Computed values

CdMnAu2 (Fm-3m) by r²SCAN -> formation energy -0.25 eV/atom
Cs2UO4 (Cmmm), +3% uniaxial strain along [100] by HSE06 -> unit-cell parameter a 9.587 Å, unit-cell parameter b 11.12 Å, lattice parameter c 3.572 Å, ρ 4.950 g/cc, mean nearest-neighbour (NN) spacing 2.292 Å, min. Cs–1NN distance 2.985 Å; vs experiment: unstrained Cs2UO4 (I4/mmm): density 6.57 g/cm³ (ceramic, 298 K, theoretical density from X-ray lattice parameters, hot-pressed sample, powder XRD)
Ga4Al2P3As3 (Pm), uniaxial [100] strain of +1.2% by LDA (remark: doubtful) -> effective mass of electrons 0.18 m_0
Ag8In2Sb (C2/m) by r²SCAN -> mean distance between the indium site and the 8 closest atoms 2.894 Å
SrNi2SiGe (I4mm) by HSE06 -> bulk modulus 64 GPa
Ni7AuIn4 (P-6m2) by AM05 (remark: doubtful: it includes the strain energy of another functional's geometry) -> formation energy 0.01 eV/atom
NiAuPd3In (P-6m2) by WC (remark: doubtful: the average over energy may be far from the value at the Fermi level itself, and can even change the other way) -> average DOS within approximately ±0.2 eV of the Fermi level 0.496 states/eV per atom
C13H10N4S5 (C2) by r2SCAN+D3(BJ) -> hole effective mass mh* harmonically averaged over directions 1.086 m_0
Co7Ni2Cu (P3m1) by MVS -> computed Eg 0.00 eV
ordered Sc0.125In0.75Ga0.125N (P3m1) by mBEEF -> hole effective mass mh* harmonically averaged over directions 0.312 m_0, median photon energy hν for optical transitions 5.329 eV
MnFe4Pt3 (Pmm2), on the lattice of MnFe4Ni3 by HSEsol (remark: doubtful: the cell isn't fully relaxed) -> magnetic moment 2.18 μ_B/atom
C2H12N12O4 (C2/c), at 1 GPa by HSE06+D3 -> cell volume per atom 8.7 Å³ per atom; vs experiment: C2H12N12O4 (C2/c) at ambient pressure: volume 9.21 Å³/atom (173 K, diffraction)
La2Cu2Se5 (P4_2/m) by LDA (remark: doubtful: it includes the strain energy of another functional's geometry) -> formation energy -1.05 eV/atom
Zr5W3 (P4/mmm) by SevenNet-l3i5 (machine-learned potential) (remark: doubtful: it relaxed to a cell whose proportions differ from the given one's by over 8%) -> cell volume per atom 20.3 Å³ per atom
Ba3Ce4O9 (R3) by MACE-MPA-0 (machine-learned potential) -> bulk modulus 78 GPa
Zr5In3 (Cmmm) by PET-OMAD-S (machine-learned potential) (remark: without LO-TO splitting) -> ω_max(Γ) 199 cm⁻¹
MnPt2Co3 (C2/m), +1.5% uniaxial strain along [010] by HSE06 (remark: doubtful: the cell isn't fully relaxed) -> computed Eg 0.00 eV
Sr3MoO6 (C2/m) by PBEsol+U -> strong-absorption edge at α = 10 × 10⁴ cm⁻¹ 3.257 eV, optical reflectivity at a wavelength of 589 nm 17.07 %, index of refraction n for 589 nm light 2.408, optical extinction coefficient at a wavelength of 589 nm 0.000, index of refraction n for 193 nm light 2.491, optical extinction coefficient at a wavelength of 193 nm 0.524
Pb5ZnSe6 (C2/m), uniaxial [001] strain of +1% by GFN1-xTB (tight binding) -> cell volume per atom 25.7 Å³ per atom
CsCl-type PdAl, biaxially strained by +0.8% in the (001) plane by PBEsol (remark: doubtful: the k-mesh, or the interpolation on it, may be too coarse) -> elastic strain energy 0.305 meV atom⁻¹, avg. in-plane stress (+ = tension) 0.687 GPa
ScFeC2 (Amm2), biaxially strained by +0.8% in the (001) plane by PBEsol -> μ_orb of the most magnetic element 0.025 μB, elastic strain energy 1.124 meV atom⁻¹, avg. in-plane stress (+ = tension) 2.260 GPa
WAlO4 (C2/m), biaxially strained by +1% in the (100) plane by HSE06 -> computed Eg 2.32 eV
CuHg2InS4 (Cm) by HSE06 -> computed Eg 0.68 eV
Mg2CuInSe4 (I-4), at 6 GPa by PBE0 -> computed Eg 2.89 eV
LuScTe2 (P-3m1), cell parameters taken from LuScSe2 by PBEsol -> average DOS within approximately ±0.4 eV of the Fermi level 0.365 states/eV per atom
Pd3TeSe5 (R3) by PBEsol -> formation energy -0.34 eV/atom
Hf4TiN4 (I4/m) by r²SCAN -> unit-cell parameter a 6.997 Å, lattice parameter c 4.543 Å, ρ 12.21 g/cc, mean nearest-neighbour (NN) spacing 2.169 Å
NbMoCdC (P-3m1) by MS0 -> cell volume per atom 15.0 Å³ per atom
monoclinic Ni3Se4 by HSE12s -> cell volume per atom 16.7 Å³ per atom; vs experiment: volume 16.79 Å³/atom (diffraction)
MnTiCl6 (R-3) by MACE-MPA-0 (machine-learned potential) -> cell volume per atom 24.1 Å³ per atom
RbGdSeS (P2/m) by HSE06 -> cell volume per atom 29.9 Å³ per atom
SnZrO3 (P4mm), uniaxial [110] strain of +0.5% by rSCAN -> hole effective mass mh* harmonically averaged over directions 0.546 m_0